Calculated properties

TASK gives CaNbNO2 (space group P4mm) a calculated E_gap of 2.83 eV. In the lab, CaNbNO2 (alloy, Pnma) shows a band gap of 2.1 eV (optical absorption edge).

HSE predicts that NbTiC2 (space group Pmmn) (same cell size and shape as ZrTiC2) has a calculated E_gap of 0.00 eV.

HSEsol gives SbTe5 (space group P2/m) (biaxially strained by +1% in the (001) plane) a calculated E_gap of 0.00 eV.

r²SCAN predicts that Ti2GaGe3 (space group Amm2) (+0.8% biaxial strain in the (001) plane) has a calculated E_gap of 0.00 eV.

HSE06+D3(BJ) predicts that In2HfN2 (space group R-3m) (remark: doubtful: the k-points may have missed a band edge, or a crossing of bands) has a calculated E_gap of 0.20 eV.

r2SCAN+D3(BJ) predicts that WV2S2Se4 (space group Cm) (on the lattice of WMo2S2Se4) has a calculated E_gap of 0.00 eV.

optPBE-vdW predicts that PbSiGe2 (space group C2/m) (uniaxially strained by +2% along [010]) has a calculated E_gap of 0.00 eV.

DD-PBE0 predicts that NbS2IBr (space group P-1) has a calculated E_gap of 2.49 eV.

DFT-LDA predicts that Sr2AuP (space group Fm-3m) has a calculated E_gap of 0.50 eV.

B3PW91 gives ScInY2N4 (space group C2/m) a calculated E_gap of 2.33 eV.

r²SCAN gives B2NP (space group P-4m2) (uniaxially strained by +1% along [001]) a calculated E_gap of 0.74 eV.

HISS predicts that Sn5SSe2Te2 (space group R3m) (remark: doubtful: this method may have relaxed the cell to another structure than the given one) has a calculated E_gap of 0.48 eV.

HSE predicts that PdAg5 (space group Cmmm) has a calculated E_gap of 0.00 eV.

GW (G0W0 from HSE06) gives stannite Cu2CdSiTe4 (space group I-42m) (biaxially strained by +1% in the (110) plane) a calculated E_gap of 1.11 eV.

M06-SX gives ordered Ga0.4Al0.6N (space group Imm2) (at a pressure of 10 GPa) a calculated E_gap of 4.80 eV. Experimentally, Ga0.4Al0.6N (alloy, P63mc) has a band gap of 5.0 eV (film, 10 K, band-edge photoluminescence peak).

HSE gives W (wolfram) (space group Pm-3n) (+2.4% biaxial strain parallel to (110), zero out-of-plane strain) a calculated E_gap of 0.00 eV. Measurements on unstrained W (β, Pm-3n) find a band gap of 0 eV (a metal, no gap).

optB88-vdW predicts that ordered PtS1.5Te0.5 (space group P3m1) (biaxially strained by +1.5% in the (0001) plane) has a calculated E_gap of 0.00 eV.

HSE predicts that CsLuS2 (space group P63/mmc) has a calculated E_gap of 3.13 eV.

DD-PBE0 gives N (elemental nitrogen) (space group P63/mmc) a calculated E_gap of 14.47 eV. As measured, N2 (Pa-3) has an optical gap of 8.5 eV (film, 6 K, VUV absorption).

GGA-PBEsol predicts that NaBiF6 (sodium hexafluorobismuthate) (space group P312) has a calculated E_gap of 3.12 eV.

revTPSS gives tetragonal lead(II) titanate (space group P4mm) (shear strain of +1.5% between the [001] and [100] directions) a calculated E_gap of 1.86 eV.

optB88-vdW gives NiCu3Ag2 (space group P-3m1) (+2% strain along [0001], no Poisson relaxation) a calculated E_gap of 0.00 eV.

optB86b-vdW gives RbCaSbCl6 (space group P312) a calculated E_gap of 3.45 eV.

DD-r2SCANH gives SrMg2O3 (space group Immm) (on the lattice of BaMg2O3) a calculated E_gap of 5.89 eV.

GW (G0W0 from HSE06) gives Ag3In2GaS6 (space group C2/m) a calculated E_gap of 2.29 eV.

OFR2 predicts that Sc6Pd3LiAg2 (space group Immm) has a calculated E_gap of 0.00 eV.

HSE predicts that Ba2LaTaS6 (space group R-3) has a calculated E_gap of 1.97 eV.

HISS+SOC gives LuSc3S4F4 (space group I4mm) (+2.25% biaxial strain parallel to (110), zero out-of-plane strain) a calculated E_gap of 2.21 eV.

GGA-PBEsol predicts that SrCaMgAsP (space group Cmc21) has a calculated E_gap of 0.83 eV.

DFT-LDA predicts that Na2SrPbCl6 (space group R3) (shear strain of +3.38% between the [11-20] and [1-100] directions) has a calculated E_gap of 4.10 eV.

HSE gives ordered K1.5Na0.5Se (space group P-4m2) a calculated E_gap of 2.90 eV.

HSE predicts that RbCN (space group Pmmn) has a calculated E_gap of 6.92 eV.